When neutral antisite S on the Se sublattice (site 2 of 5) in a sheet of Hf2SSe5Ta (27-atom cell) is calculated with DFT (r2SCAN) (remark: doubtful), the density of states within about 0.4 eV of the Fermi level is 0.367 states/eV per atom.
We ran HLE17 on AsPSe8Ti2 (C2/m, no. 12) and found that its density of states within about 0.4 eV of the Fermi level is 0.413 states/eV per atom.
When Pb substituting for Ru (site 1 of 2) in Ru2Si (Pnma) (12.5% Pb) is calculated with hybrid DFT (HSE06), the density of states within about 0.4 eV of the Fermi level is 0.348 states/eV per atom.
We ran WC on AuMnZn6 (P4/mmm, no. 123) and found that its density of states within about 0.4 eV of the Fermi level is 0.344 states/eV per atom, its spin polarisation near the Fermi level is -20.63 % and its largest spin moment on one atom is 2.931 μB.
When a neutral Cu-on-Pt antisite (next to 4 Hf and 8 Pt) in HfPt6Cu (P4/mmm) (32-atom cell) is calculated with DFT (r2SCAN), the density of states within about 0.4 eV of the Fermi level is 0.720 states/eV per atom.
We ran r2SCAN+D3(BJ) on a neutral native S interstitial in Pt4S2Se3Te3 (P1, no. 1) (24-atom cell) and found that its density of states within about 0.4 eV of the Fermi level is 0.263 states/eV per atom.
We ran DFT (r2SCAN) on a neutral Sc vacancy (site 1 of 2) in Ga12Sc3Zr (P4/mmm, no. 123) (32-atom cell) and found that its density of states within about 0.4 eV of the Fermi level is 0.371 states/eV per atom.
We ran r2SCAN+rVV10 on hexagonal CoGeMn and found that its density of states within about 0.4 eV of the Fermi level is 0.469 states/eV per atom, its spin polarisation near the Fermi level is -7.94 % and its largest spin moment on one atom is 3.635 μB. When it is measured, the ordered moment is 2.4 μB (hexagonal Ni2In-type, for Mn, NMR).
We ran rev-vdW-DF2 on NbS7SeW3 (Cm, no. 8) and found that its density of states within about 0.4 eV of the Fermi level is 0.303 states/eV per atom.
We ran optB88-vdW on Co7Ge6Hf4 (Im-3m, no. 229) and found that its density of states within about 0.4 eV of the Fermi level is 0.522 states/eV per atom.
When Zr incorporated on the Ru sublattice in rutile O2Ru (25% Zr) is calculated with rev-vdW-DF2, the density of states within about 0.4 eV of the Fermi level is 0.645 states/eV per atom.
We ran DFT (r2SCAN) on Hg substituting for Al (13-fold site) in Ti6Ir7Al16 (Fm-3m) (1 in 16) and found that its density of states within about 0.4 eV of the Fermi level is 0.544 states/eV per atom.
When NbMo3Se6Te2 (P1) is calculated with r2SCAN+D3(BJ), the density of states within about 0.4 eV of the Fermi level is 0.302 states/eV per atom.
When Mo incorporated on the Ti sublattice in CuNi4Ti (F-43m, no. 216) (1 in 4) is calculated with DFT (PBEsol), the density of states within about 0.4 eV of the Fermi level is 0.778 states/eV per atom.
When Pt substituting for Ru in Ru2Co3Cu5 (P-6m2) (25% Pt) is calculated with hybrid DFT (HSE06), the density of states within about 0.4 eV of the Fermi level is 0.376 states/eV per atom, the spin polarisation near the Fermi level is -18.84 %, the net spin moment of the cell is 15.47 μB and the largest spin moment on one atom is 2.167 μB.
We ran hybrid DFT (HSE06) on Al9Hf2Sc (P4/mmm, no. 123) and found that its density of states within about 0.4 eV of the Fermi level is 0.317 states/eV per atom.
When Rb incorporated on the Ba sublattice in BaLaSi2Zn2 (P-3m1, no. 164) (11.1% Rb) is calculated with DFT (PBEsol), the density of states within about 0.4 eV of the Fermi level is 0.488 states/eV per atom.
We ran optPBE-vdW on Ce incorporated on the Nb sublattice in Cu3Nb2O8 (P-1, no. 2) (1 in 4) (remark: not the ground state) and found that its density of states within about 0.4 eV of the Fermi level is 0.378 states/eV per atom, its spin polarisation near the Fermi level is -9.47 %, its net spin moment of the cell is 2.646 μB and its largest spin moment on one atom is 0.504 μB.
When Na incorporated on the Zr sublattice (14-fold site) in Bi2RuZr6 (P31m, no. 157) (1 in 18) is calculated with r2SCAN+SOC, the density of states within about 0.4 eV of the Fermi level is 0.772 states/eV per atom.
We ran MS1 on a neutral Ga-on-Fe antisite in FeCoGaSi (F-43m) (32-atom cell) (remark: doubtful) and found that its density of states within about 0.4 eV of the Fermi level is 0.388 states/eV per atom, its spin polarisation near the Fermi level is 50.15 %, its net spin moment of the cell is 4.617 μB and its largest spin moment on one atom is 1.085 μB.
When Pb substituting for Al (site 2 of 5) in MgLa2Al7 (P-4m2) (1 in 28) is calculated with optB86b-vdW, the density of states within about 0.4 eV of the Fermi level is 0.485 states/eV per atom.
When δ-Pd2Al3 (P-3m1) is calculated with DFT (PBEsol), the density of states within about 0.4 eV of the Fermi level is 0.247 states/eV per atom.
When Ru substituting for Fe (site 2 of 2) in 6H-BaFeO3 (P63/mmc) (1 in 6) is calculated with hybrid DFT (HSE06), the density of states within about 0.4 eV of the Fermi level is 0.135 states/eV per atom, the spin polarisation near the Fermi level is 74.19 %, the net spin moment of the cell is 24 μB and the largest spin moment on one atom is 4.111 μB.
We ran WC on a neutral La vacancy (next to 2 S, 1 Sb and 3 Se) in La4SSbSe2 (Imma, no. 74) (32-atom cell) and found that its density of states within about 0.4 eV of the Fermi level is 0.475 states/eV per atom.
We ran r2SCAN+SOC on Sn incorporated on the As sublattice in AsIn2La5 (I4/mcm, no. 140) (1 in 4) and found that its density of states within about 0.4 eV of the Fermi level is 0.897 states/eV per atom.
We ran BEEF-vdW on Ni incorporated on the Cu sublattice in Cu3Sn (P63/mmc, no. 194) (1 in 18) and found that its density of states within about 0.4 eV of the Fermi level is 0.291 states/eV per atom.
When IrMgPtSc (P4mm, no. 99) is calculated with optB88-vdW, the density of states within about 0.4 eV of the Fermi level is 0.272 states/eV per atom.
We ran AM05 on Ag12GaZn3 (P4/mmm, no. 123) and found that its density of states within about 0.4 eV of the Fermi level is 0.290 states/eV per atom.
When EuMg2Si2 (Fmmm, no. 69) is calculated with BEEF-vdW, the density of states within about 0.4 eV of the Fermi level is 0.927 states/eV per atom, the spin polarisation near the Fermi level is 66.55 % and the largest spin moment on one atom is 6.601 μB.
When Al3Fe5 (Cmmm, no. 65) is calculated with HISS, the density of states within about 0.4 eV of the Fermi level is 0.239 states/eV per atom, the spin polarisation near the Fermi level is -3.84 % and the largest spin moment on one atom is 3.039 μB.
We ran BEEF-vdW on Co2NiW (I-4m2, no. 119) and found that its density of states within about 0.4 eV of the Fermi level is 1.014 states/eV per atom, its spin polarisation near the Fermi level is -34.75 % and its largest spin moment on one atom is 0.757 μB.
We ran rev-vdW-DF2 on CaLa2SbN (P4/mmm) and found that its density of states within about 0.4 eV of the Fermi level is 0.651 states/eV per atom.